Simulation summary

In the lab, TiO (Fm-3m) shows a volume of 9.89 Å³/atom (diffraction). Calculations on TiO (P-6m2) with vdW-DF2 yield an average volume per atom of 10 Å3/atom.
With r²SCAN+SOC, we obtain for BaCaZn (P4/mmm) an average volume per atom of 37 Å3/atom.
Calculations on In2NP (P3m1) (at 0.5 GPa) with r²SCAN+D4 yield an average volume per atom of 20 Å3/atom.
Calculations on Sr4O2IBr3 (Cm) with DFT-PBEsol yield an average volume per atom of 28 Å3/atom.
Calculations on TiRuNiAl (F-43m) with OFR2 yield an average volume per atom of 13 Å3/atom.
Calculations on TiCo2P2 (P-3m1) with DFT-HSE06 yield an average volume per atom of 12 Å3/atom.
With DFT-r2SCAN, we obtain for La2ScInN4 (P4/mmm) an average volume per atom of 16 Å3/atom.
Calculations on La5ScRh2Zn4 (I4mm) with PET-MAD-S 1.6 (machine-learned potential) yield an average volume per atom of 24 Å3/atom.
With MACE-MPA-0 (machine-learned potential), we obtain for CaScLi2Ga2 (P-3m1) an average volume per atom of 21 Å3/atom.
Calculations on InGaSbAs (P3m1) with MACE-MPA-0 (machine-learned potential) yield an average volume per atom of 30 Å3/atom.
Calculations on MgCd2ZnTe4 (Pmm2) with PBEsol+U yield an average volume per atom of 32 Å3/atom.
Calculations on Mg2AsPSe6 (R3) with HSE06+D3 yield an average volume per atom of 25 Å3/atom.
Calculations on Mg3CdO4 (Pmm2) with DFT-PBEsol yield an average volume per atom of 12 Å3/atom.
Experimentally, LaCd (Pm-3m) has a volume of 29.66 Å³/atom (diffraction). Calculations on LaCd (Cmcm) with DFT-HSE06 yield an average volume per atom of 31 Å3/atom.
Experiment gives NaInSe2 (R-3m) a volume of 23.79 Å³/atom (diffraction). With r²SCAN+rVV10, we obtain for NaInSe2 (P-3m1) an average volume per atom of 24 Å3/atom.
Calculations on BaCaLa2Cu (P4/mmm) with DFT-PBEsol yield an average volume per atom of 37 Å3/atom.
Calculations on HfSnPtSe6 (R3) (+1.2% equibiaxial strain in (0001)) with r²SCAN+rVV10 yield an average volume per atom of 25 Å3/atom.
Calculations on Sc2ZrTiAg8 (I4/mmm) with DFT-HSE06 yield an average volume per atom of 18 Å3/atom.
Calculations on HgI2Br (P1) with HSE06+D3 yield an average volume per atom of 42 Å3/atom.
Calculations on BaLaPd2Ga2 (P-3m1) with DFT-r2SCAN yield an average volume per atom of 25 Å3/atom.
Calculations on Ti2Pt2GeSi (P-4m2) (+2.4% biaxial strain in the (001) plane) with DFT-r2SCAN yield an average volume per atom of 18 Å3/atom.
With DFT-HSE06, we obtain for WRuAl (P3112) an average volume per atom of 14 Å3/atom.
Calculations on BeCdSn2Bi4 (I-4) with DFT-r2SCAN yield an average volume per atom of 34 Å3/atom.
As measured, KLaO2 (R-3m) at ambient pressure has a volume of 18.49 Å³/atom (diffraction). With AM05, we obtain for KLaO2 (R-3m) (external pressure of 7.5 GPa) an average volume per atom of 17 Å3/atom.